DFT results

Pt$_5$GaP [P4/mmm]; PET-OMat-S (machine-learned potential); cell volume per atom: 15.4 Å³/atom
CdZn$_2$Te$_3$ [C222$_1$]; DD-RSH-CAM; theoretical smallest valence-to-conduction band gap at the same k-point: 2.196 eV
CdZnTe$_2$ [Pmm2], (001) in-plane biaxial strain of -2%; GW (G0W0@r²SCAN); theoretical band gap: 1.91 eV
CuBTe2 [I-42d]; DFT (PBEsol); elastic Debye temperature θ$_D$: 315.1 K
Hg2Zn4TeSSe4 [C2]; r²SCAN+D4+SOC; effective mass of electrons: 0.08 mₑ
InAsO$_4$ (indium arsenate) [Cmcm]; r²SCAN+rVV10; cell volume per atom: 12.9 Å³/atom
Ca3ZnO4 [Cmmm], -2.4% uniaxial strain along [001], other dimensions held; HSE06 hybrid DFT; theoretical band gap: 4.77 eV
TaNiGe$_2$ [P4/mmm]; HISS; density of states N(E) averaged over approximately E$_F$ ± 0.2 eV: 0.599 states/eV per atom; average v$_F$: 3.987 10⁵ m/s
chalcopyrite CuBSe$_2$; DFT (PBEsol); bulk modulus K: 101 GPa
SO$_2$ (sulfur dioxide) [P2$_1$], P = 6 GPa; HSE06+D3; theoretical smallest valence-to-conduction band gap at the same k-point: 4.035 eV
CoAl$_2$ [Fm$\bar{3}$m]; PET-OMAD-S (machine-learned potential); ν (Hill average): 0.267; longitudinal acoustic velocity (polycrystalline average): 6.813 km s⁻¹; transverse acoustic velocity v$_T$ in polycrystalline form: 3.842 km s⁻¹; elastic Debye temperature θ$_D$: 519.0 K
InGa2AlPN3 [Pmm2]; r2SCAN meta-GGA; ρ: 5.180 g/cm^3; mean nearest-neighbour (NN) spacing: 1.994 Å; lattice constant a: 3.418 Å; unit-cell parameter b: 6.796 Å; length of lattice vector c: 4.889 Å; average distance between N and its 4 nearest neighbours: 2.041 Å
LaPdGeP [P4/nmm]; r2SCAN meta-GGA; ρ: 6.737 g/cm^3; mean nearest-neighbour (NN) spacing: 2.523 Å; lattice constant a: 4.224 Å; length of lattice vector c: 9.639 Å; mean first-shell distance ⟨R⟩ for the P site: 2.304 Å
SrMgAg [P4/nmm], on the lattice of SrMgZn; r2SCAN meta-GGA; phonon resistivity ρ$_{ph}$ perpendicular to c at T = 300 K: 10.76 μΩ-cm; ρ$_c$ (phonon-limited, 300 K): 31.95 μΩ-cm; electron-phonon coupling constant λ: 0.324; electron mean free path λ (300 K): 11.03 nm
Ta$_2$HfB$_6$ [P6/mmm]; DFT (PBEsol) (remark: without LO-TO splitting); highest-frequency Γ mode without LO–TO splitting: 843 cm-1
InAl$_3$AsSb$_3$ [R3m]; r²SCAN+rVV10; harmonic average of the effective mass of holes over crystal directions: 0.172 mₑ
CrFe$_2$Rh [I4/mmm]; MACE-MPA-0 (machine-learned potential); cell volume per atom: 12.4 Å³/atom
LuSc4 [I4/mmm]; DFT (PBEsol); density of states N(E) averaged over approximately E$_F$ ± 0.4 eV: 1.721 states/eV per atom; arithmetic mean of the Voigt and Reuss shear moduli: 26.18 GPa; Hill Young's modulus E$_H$: 67.33 GPa; elastic stiffness c11: 94.95 GPa; elastic stiffness c12: 19.83 GPa; elastic stiffness c13: 42.59 GPa
CaCd$_3$O$_4$ [Pm$\bar{3}$m]; r²SCAN+D3(BJ); CaO–CdO mixing energy (Fm$\bar{3}$m endmembers as reference): -10.84 meV/atom
HfTiZnIn [P4mm]; HISS; lowest optical-branch frequency at the BZ center (negative for an imaginary mode): 99.56 cm-1
B1 aluminum nitride, (110) in-plane biaxial strain of -3%; B1WC; theoretical band gap: 5.36 eV [observed: unstrained AlN (phase not stated): band gap 6.2 eV (298 K, second group's measurement, ±0.1 eV, optical absorption)]
NbLiCu$_4$ [F$\bar{4}$3m]; DFT (PBEsol); lowest optical-branch frequency at the BZ center (negative for an imaginary mode): 89.82 cm-1; electron-phonon coupling constant λ: 0.406; electron mean free path λ (300 K): 3.248 nm
CuAu [P$\bar{3}$m1]; HSE06 hybrid DFT; cell volume per atom: 15.2 Å³/atom [observed: CuAu (P4/mmm): volume 14.39 Å³/atom (diffraction)]
La$_2$Pt$_4$ZnAg$_3$ [C222], (100) in-plane biaxial strain of -1%; r2SCAN meta-GGA; cell volume per atom: 20.3 Å³/atom
Ti$_2$TaSn [Fm$\bar{3}$m]; HSE06 hybrid DFT; density of states N(E) averaged over approximately E$_F$ ± 0.2 eV: 0.663 states/eV per atom; average v$_F$: 3.811 10⁵ m/s
CoPd3 [P4/mmm], +2% biaxial strain in the (001) plane, other dimensions held; HSE06 hybrid DFT; density of states N(E) averaged over approximately E$_F$ ± 0.2 eV: 0.327 states/eV per atom; near-E$_F$ spin polarization: -34.90 %; largest local spin magnetic moment μ$_{spin}$: 2.542 μB; avg. in-plane stress (+ = tension): 5.829 GPa [observed: unstrained CoPd3 (phase not stated): ordered moment 1.92 μB (for Co, neutron diffraction)]
Rb$_4$IrO$_4$ [C2/m]; r2SCAN meta-GGA; cell volume per atom: 21.4 Å³/atom
K$_2$CuCl [Cmcm]; DFT (PBEsol); bulk modulus K: 14 GPa
Zn$_2$SeTe [R3m]; DFT (PBEsol); relative energy E$_{rel}$ (reference: P3m1 structure): -5.12 meV/atom
HfZrMoPd [P4mm]; SevenNet-0 (machine-learned potential) (remark: doubtful: it relaxed to a cell whose proportions differ from the given one's by over 8%); formation energy per atom: -0.52 eV/atom
BaPbS$_2$ [Pm]; PET-OMAD-S (machine-learned potential) (remark: without LO-TO splitting); highest-frequency Γ mode without LO–TO splitting: 198 cm-1
CuGeP$_2$ [I$\bar{4}$2d], (001) in-plane biaxial strain of +1%; r2SCAN meta-GGA; cell volume per atom: 18.7 Å³/atom